Calculated properties

| crystal | symmetry | measured | functional | remark | Mn spin moment [Bohr magnetons] |
|---|---|---|---|---|---|
| BaMnO3 (barium manganite) | P6_3mc | BaMnO3 (hexagonal, P63/mmc): ordered moment = 3 μB (for Mn, 1.8 K) | HSEsol | - | 2.49 |
| MnSO4 (manganese(II) sulfate) | Cmcm | ordered moment = 4.8 μB (for Mn, 4.2 K, neutron powder diffraction) | DFT-r2SCAN | - | 4.20 |
| BaMnF4 (barium manganese fluoride) | Cmc2_1 | ordered moment = 4.8 μB (for Mn, neutron diffraction) | MS2 | - | 4.14 |
| Cu2MnAl Heusler alloy | Fm-3m | ordered moment = 4 μB (Heusler, for Mn) | B3LYP | - | 3.90 |
| MnPt (platinum manganese) | P4/mmm | ordered moment = 4.3 μB (for Mn, neutron diffraction) | r2SCAN+D4 | - | 4.02 |
| K2Mn(SO4)2·2H2O | P-1 | - | B3LYP | - | 4.30 |
| Mn3Sn | P63/mmc | ordered moment = 3 μB (hexagonal, AB-stacked breathing kagome, for Mn, neutron diffraction) | LAK | - | 4.03 |
| Mn2O3 | Pbca | ordered moment = 3.3 μB (for Mn, 2 K, neutron powder diffraction) | RPBE | - | 3.23 |
| pyrite-type MnTe2 | Pa-3 | ordered moment = 5 μB (cubic, for Mn, 4.2 K) | DFT-PBEsol | - | 2.24 |
| columbite manganese niobate | - | - | RPBE | - | 4.09 |
| Heusler GaMnRu2 | Fm-3m | - | PBE+D3 | - | 2.49 |
| Mn2BaSb2 | I4/mmm | ordered moment = 3.83 μB (for Mn, at 6 K, by neutron diffraction, on a single crystal) | r2SCANh | - | 4.34 |
| cubic thallium manganese chloride | - | TlMnCl3 (phase not stated): ordered moment = 4.7 μB (for Mn, 77 K) | vdW-DF-cx | - | 4.20 |
| rhodochrosite (manganese carbonate) | - | ordered moment = 5 μB (calcite, for Mn) | DFT-r2SCAN | - | 4.26 |
| C14 ScMn2 | P63/mmc | - | revPBE+D3 | - | 1.41 |
| alpha-MnS | Fm-3m | ordered moment = 4.54 μB (powder, for Mn, 4.2 K, neutron diffraction) | SCAN | - | 4.29 |
| galaxite (manganese aluminate) | - | ordered moment = 3.58 μB (spinel, for Mn, 4.2 K, tetrahedral site, inversion 0.042, not corrected for inversion, neutron diffraction) | vdW-DF2 | - | 3.91 |
| orthopyroxene manganese metagermanate | - | ordered moment = 4.37 μB (orthopyroxene (enstatite type), for Mn, 1.1 K, first Mn sublattice, neutron diffraction) | PBE+D3 | D3 may have made this false | 4.02 |
| pyrite-type manganese diselenide | - | ordered moment = 5 μB (cubic, for Mn, 4.2 K) | r2SCANh | - | 4.46 |
| YMnO3 | P63cm | ordered moment = 2.9 μB (hexagonal, for Mn, 30 K, neutron powder diffraction) | DFT-HSE06 | - | 3.24 |
| MnPSe3 | R-3 | ordered moment = 4.67 μB (for Mn, give or take 0.15, at 15 K, by neutron total scattering, on a powder) | MS2 | - | 4.34 |
| L21 MnRu2Ge | - | ordered moment = 3.8 μB (for Mn, neutron diffraction) | BEEF-vdW | - | 3.13 |
| pyrophanite (MnTiO3) | R-3 | ordered moment = 4.55 μB (trigonal, for Mn, 4.2 K) | revPBE+D3 | D3 may have made this false | 3.92 |
| scacchite (manganese chloride) | - | - | r2SCANh | - | 4.50 |